Computed values

Compound  Symmetry  Case  Method  Remark  Result  expt.
Ag2ScAlO4  P-6m2, No. 187  2/2 SL  PET-OMat-S+D3(BJ) (machine-learned potential)  -  average κ_L at 300 K 17.56 W/mK; lattice contribution to the thermal conductivity normal to the c axis at 300 K 16.85 W/mK; κ_ph ∥ c at 300 K 18.97 W/mK; average lattice thermal conductivity of the isotopically pure crystal at 300 K 17.68 W/mK  -
Ta2WPtSe8  P3m1, No. 156  -  optB88-vdW  -  electronic density of states near the Fermi level (within about 0.4 eV) 0.561 states/eV per atom  -
Sc3Te  Cmcm, No. 63  -  DFT-PBEsol  without LO-TO splitting  maximum zone-center phonon frequency (no LO-TO splitting) 247 cm-1  -
MgO  P3m1  -  PET-OMat-S (machine-learned potential)  -  atomic volume 12.2 Å^3/atom  MgO (Fm-3m): volume 9.34 Å³/atom (diffraction)
ZrTiAs2  P-3m1  -  DFT (LDA)  -  minimum optical phonon frequency ω_min at the Γ point (imaginary modes negative) 74.96 cm-1  -
β-Ga2O3  C2/m, No. 12  +3% biaxial (010) strain at constant perpendicular cell length  PET-OMAD-S (machine-learned potential)  -  E_strain 21.95 meV/atom; average in-plane stress (tensile positive) 10.36 GPa  -
Cs2NbO3F  I4mm  -  DFT-PBEsol  without LO-TO splitting  maximum zone-center phonon frequency (no LO-TO splitting) 790 cm-1  -
CsK2InCl6  R-3, No. 148  -  DFT-HSE06  -  theoretical density 2.539 g/cc; nearest-neighbor distance averaged over all atoms 2.755 Å; a 8.076 Å; c-axis length 18.71 Å; average bond length from K to its 6 closest atoms 3.205 Å; average bond length from Cs to its 6 closest atoms 3.456 Å  -
Mo2TiSi3  Amm2, No. 38  +0.75% [010] uniaxial strain  DFT-HSE06  without LO-TO splitting  maximum zone-center phonon frequency (no LO-TO splitting) 409 cm-1  -
stannite Cu2CdSnSe4  -  -  SOGGA  -  minimum optical phonon frequency ω_min at the Γ point (imaginary modes negative) 40.87 cm-1  -
HfZr2AlC4  Pmmm, No. 47  -  PET-OMAD-S (machine-learned potential)  -  bulk modulus B 211 GPa  -
CsCl-type AuMg  -  +1.5% isotropic strain within the (001) plane  EAM (force field)  -  minimum optical phonon frequency ω_min at the Γ point (imaginary modes negative) 246.1 cm-1  -
RbScO2  P6_3/mmc, No. 194  at 3 GPa  BEEF-vdW  without LO-TO splitting  maximum zone-center phonon frequency (no LO-TO splitting) 583 cm-1  -
Heusler MnRh2Al  -  -  DFT-HSE06  -  atomic volume 13.7 Å^3/atom  -
AsAt3  R-3, No. 148  at 1.5 GPa  HSE06+D3  -  ΔV/V_0 -14.34 %  -
1T-HfS2  P-3m1  +4.5% shear strain between [1-100] and [11-20]  rVV10  -  minimum optical phonon frequency ω_min at the Γ point (imaginary modes negative) 127.6 cm-1; average κ_L at 300 K 10.02 W/mK; lattice contribution to the thermal conductivity normal to the c axis at 300 K 13.52 W/mK; average lattice thermal conductivity of the isotopically pure crystal at 300 K 10.07 W/mK  -